monoclinic K2MnCr2Se6 in C2/m / HSE / calculated direct band gap 0.72 eV
tetragonal AgCuHgGeTe4 in I-4 / HSE / calculated direct band gap 0.23 eV
monoclinic Lu2O2(O2) in C2/m / HSE / calculated direct band gap 5.96 eV / calculated energy gap including spin-orbit interaction 5.90 eV
ilmenite MgTiO3 / HSE / calculated direct band gap 5.39 eV / mass per unit volume 3.92 g cm⁻³; vs experiment: band gap 3.7 eV (298 K), density 3.896 g/cm³ (geikielite, ilmenite type, 299 K, X-ray diffraction)
rutile TiO2 in P42/mnm / HSE / calculated direct band gap 3.44 eV / mass per unit volume 4.29 g cm⁻³ / E_compound − E_competing phases 31 meV/atom; vs experiment: smallest direct gap 3.2 eV (rutile), density 4.24 g/cm³ (rutile)
monoclinic BeAl2SiN4 in Pc / HSE / calculated direct band gap 6.54 eV
monoclinic Ba6BiP3 in P2_1/m / HSE / calculated direct band gap 0.97 eV
ZnAlAsSe in R3m / HSE / calculated direct band gap 2.43 eV
rhombohedral Li3AlH6 in R-3 / HSE / calculated direct band gap 4.91 eV
rocksaline MgMoN2 / HSE / calculated direct band gap 2.38 eV
beta-YF3 / r²SCAN / calculated direct band gap 8.67 eV
monoclinic BiInS3 in P2_1/m / HSE / calculated direct band gap 2.17 eV; vs experiment: BiInS3 (Pnma): band gap 1.3 eV (film, 500 nm, optical absorption)
C6O2F4 in P21/c / HSE / calculated direct band gap 2.80 eV
hexagonal BaErAl3SiO3N4 in P6_3mc / r²SCANh (remark: 4f levels left out) / calculated direct band gap 3.91 eV / calculated energy gap including spin-orbit interaction 3.89 eV
orthorhombic CdBeS2 in Pna2_1 / HSE / calculated direct band gap 3.61 eV / mass per unit volume 4.04 g cm⁻³ / E_compound − E_competing phases 39 meV/atom
CdAlBiTe in Pca21 / r²SCANh / calculated direct band gap 1.07 eV / calculated energy gap including spin-orbit interaction 0.60 eV / mass per unit volume 5.94 g cm⁻³ / E_compound − E_competing phases 8 meV/atom
tetragonal CdP2 in I4_122 / HSE / calculated direct band gap 2.18 eV; vs experiment: CdP2 (P43212): band gap 2.02 eV (single crystal, 293 K)
tetragonal Sr3SiO5 in P4/ncc / HSE / calculated direct band gap 5.59 eV
tetragonal Tl2MnSnTe4 in I-42m / HSE / calculated direct band gap 1.10 eV
Ge2Sb2Se5 in P-3m1 / HSE / calculated direct band gap 0.46 eV
rhombohedral CdZn4Se4S in R3m / HSE / calculated direct band gap 2.33 eV / calculated energy gap including spin-orbit interaction 2.20 eV
tetragonal ordered ZnSe0.2S0.8 in I-4 / HSE06+D3 / calculated direct band gap 3.25 eV / calculated energy gap including spin-orbit interaction 3.19 eV / mass per unit volume 4.48 g cm⁻³ / E_compound − E_competing phases 4 meV/atom
monoclinic Mg2Zn3SeS4 in Cm / HSE / calculated direct band gap 3.35 eV / calculated energy gap including spin-orbit interaction 3.31 eV
hexagonal KSi2O3N in P6_322 / HSE / calculated direct band gap 5.68 eV
CaGeN2 in I-42d / HSE06+D3 / calculated direct band gap 4.26 eV / mass per unit volume 4.62 g cm⁻³ / E_compound − E_competing phases -149 meV/atom
orthorhombic CaGa2S4 in Cccm / HSE / calculated direct band gap 3.93 eV; vs experiment: CaGa2S4 (orthorhombic, Fddd): band gap 4.2 eV
tetragonal LiBiPd2O4 in P4/nmm / HSE / calculated direct band gap 2.25 eV / mass per unit volume 7.78 g cm⁻³ / E_compound − E_competing phases -46 meV/atom
orthorhombic CsNO3 in Pmmn / HSE06+D3 / calculated direct band gap 5.31 eV / mass per unit volume 3.72 g cm⁻³ / E_compound − E_competing phases 5 meV/atom; vs experiment: CsNO3 (P31): density 3.6432 g/cm³ (293 K)
orthorhombic Sr2Al2O5 in Ima2 / HSE / calculated direct band gap 4.56 eV / calculated energy gap including spin-orbit interaction 4.56 eV
trigonal PbLa2Br2 in P-3m1 / HSEsol / calculated direct band gap 0.79 eV / calculated energy gap including spin-orbit interaction 0.14 eV / mass per unit volume 6.04 g cm⁻³ / E_compound − E_competing phases 22 meV/atom
trigonal Ra5Ta4O15 in P-3m1 / HSE / calculated direct band gap 4.72 eV / calculated energy gap including spin-orbit interaction 4.51 eV / mass per unit volume 9.64 g cm⁻³ / E_compound − E_competing phases -16 meV/atom
monoclinic LaSb3S6 in P2_1/m / HSE / calculated direct band gap 1.61 eV